Computed values

At the PBEsol level, a Cl_O center (1-fold site) in Cr2FeSrO8 (P-3, trigonal) (1 in 24) (remark: doubtful) shows a density of states within about 0.4 eV of the Fermi energy of 0.254 states/eV per atom, a spin polarisation of the electronic states near the Fermi level of -96.06 %, a total magnetization of the cell of 11 μB and a largest atomic spin magnetic moment of 3.350 μB.
At the vdW-DF2 level, a Va_H (q = 0) center in H2MnAsO5 (C2/c, monoclinic) (36-atom cell) (remark: not the ground state) shows a total magnetization of the cell of 15 μB and a largest atomic spin magnetic moment of 3.556 μB.
At the r²SCAN+SOC level, a neutral Pd-on-La antisite in La2Pd3InSi4 (P-4m2) (30-atom cell, from the pure elements) (remark: doubtful: it includes the strain energy of another functional's geometry) shows an energy of formation of 3.98 eV.
At the SevenNet-l3i5 (machine-learned potential) level, the (100) surface of Pb2SeTe (Pmn21, orthorhombic) (9.1 Å film) shows a surface energy per unit area of 0.20 J/m2.
According to r2SCAN, GaAlGe (F-43m) has an average volume per atom of 19.8 A^3/atom.
According to HSE06, a (11-20) film of Ag3Al (about 9 Å thick, with Zn for the outermost Ag) has a computed energy band gap of 0.00 eV.
At the PET-OMat-S (machine-learned potential) level, the (100) surface of SnNi8As2 (P-1, triclinic) (8.2 Å film) shows a surface energy per unit area of 1.26 J/m2.
According to r2SCAN, the (110) surface of gallium monoxide (Imm2, orthorhombic) (5.8 Å film) has a mean NN distance of 1.831 Å, a z_max − z_min of the slab's atomic positions of 4.735 Å and a separation of the closest pair of atoms of 1.800 Å.
According to r2SCAN, a C_N center in InHf2N (R-3m, rhombohedral) (1 in 7) has an energy of substitution of 0.91 eV.
According to SCAN0, a H_i (q = 0) center in NiLaO6At (P312, trigonal) (27-atom cell) (remark: doubtful: differences from other cells or methods may come from unequal k-meshes, smearings or other settings) has a largest atomic spin magnetic moment of 0.342 μB.
At the optB88-vdW level, CsCl-type AlIr shows a density of states within about 0.4 eV of the Fermi energy of 0.386 states/eV per atom.
According to r2SCAN, the (101) surface of RhFe2Zr3 (P4/mmm, tetragonal) (12.0 Å film) has an electron work function of 3.58 eV.
At the HSE12s level, the (101) surface of Sn4SbAs2 (I-42m, tetragonal) (5.2 Å film) shows a density of states within about 0.2 eV of the Fermi energy of 0.419 states/eV per atom.
According to r²SCAN+D3(BJ), an isolated sheet of YClBr2 (C2/m, monoclinic) (3 layers) has a cleavage energy E_cl of 0.15 J/m2.
At the r²SCAN+D3(BJ) level, a Va_Ca (q = 0) center (site 2 of 2) in YCa2SrSe4 (P2/m, monoclinic) (32-atom cell, from the pure elements) shows an energy of formation of 2.22 eV.
According to r²SCAN+rVV10, In substituting for Fe in Rb2FeSe2O6 (R-3m) (1 in 4) has a total magnetization of the cell of 11 μB and a largest atomic spin magnetic moment of 3.379 μB.
According to PBEsol, the (001) surface of Rh5Cr2 (C2/c, monoclinic) (6.7 Å film) has an electron work function of 4.57 eV.
According to MACE-MPA-0 (machine-learned potential), a Cl_i (q = 0) center in InBaLiCl6 (P312, trigonal) (27-atom cell, from the pure elements) has an energy of formation of 0.26 eV.
According to PBEsol, the (100) surface of BaSr2Zn4 (Immm) (6.6 Å film) has a density of states within about 0.2 eV of the Fermi energy of 0.809 states/eV per atom.
At the r²SCAN+rVV10 level, an Ag_Cd center in chalcopyrite cadmium germanium arsenide (1 in 10) shows an energy of substitution of 1.12 eV.
When Au3Cu (Pm-3m) is measured, the volume is 15.76 Å³/atom (diffraction). According to r2SCAN, Au3Cu (P63/mmc, hexagonal) has an average volume per atom of 16.2 A^3/atom.
At the r²SCAN+SOC level, a Mg_Cu center in CuLaSrTe3 (Cmcm, orthorhombic) (1 in 6) (remark: doubtful: it includes the strain energy of another functional's geometry) shows an energy of substitution of -0.42 eV.
According to PET-MAD-S 1.6 (machine-learned potential), the (001) surface of Cu4Au4Ge (I4/mmm, tetragonal) (7.5 Å film) has a surface energy per unit area of 1.15 J/m2.
At the HSE06 level, a Rh_Cr (q = 0) center in PdPtRhCr (Pm, monoclinic) (32-atom cell) shows a density of states within about 0.4 eV of the Fermi energy of 0.573 states/eV per atom, a spin polarisation of the electronic states near the Fermi level of 8.20 %, a total magnetization of the cell of 1.229 μB and a largest atomic spin magnetic moment of 3.206 μB.
According to SevenNet-0 (machine-learned potential), a Va_Y (q = 0) center in In3Sc2YN6 (P4/mmm, tetragonal) (48-atom cell, from the pure elements) has an energy of formation of 5.53 eV.
At the PET-OMat-S (machine-learned potential) level, AlGaZn2Ca (I-4m2, tetragonal) shows an elastic tensor component C44 of 35.36 GPa, a polycrystalline Poisson's ratio ν (Hill average) of 0.304, a longitudinal acoustic velocity (polycrystalline average) of 4.455 km/s, an isotropic aggregate V_S of 2.362 km/s and an elastic Debye temperature θ_D of 292.4 K.
Measurements on PtFe3 (Cu3Au (L1_2) type, ordered, Pm-3m) find a saturation moment per atom of 2.2 μB (extrapolated to 0 K, magnetization). At the HSE06 level, PtFe3 (R-3m, rhombohedral) shows a total magnetic moment per atom of 2.42 Bohr magnetons per atom.
According to r²SCAN+SOC, the (010) surface of SnAu2BaS4 (I222, orthorhombic) (3.8 Å film) has an ionization potential of 5.86 eV.
At the PET-OMat-S (machine-learned potential) level, CoPt5 (P-62m) shows a formation energy from the elements of 0.01 eV/atom.
At the LDA level, the (110) surface of RuRh2Co (P4/mmm) (7.5 Å film) shows a density of states within about 0.2 eV of the Fermi energy of 1.484 states/eV per atom, a spin polarisation of the electronic states near the Fermi level of -22.78 % and a largest atomic spin magnetic moment of 1.540 μB.
According to PBEsol, a Pt_Ir center in Al4Ni2IrRu (R-3m, rhombohedral) (1 in 4) has a density of states within about 0.4 eV of the Fermi energy of 0.482 states/eV per atom.
At the OFR2 level, Au8Ca3Si3 (P-1, triclinic) shows a density of states within about 0.4 eV of the Fermi energy of 0.360 states/eV per atom.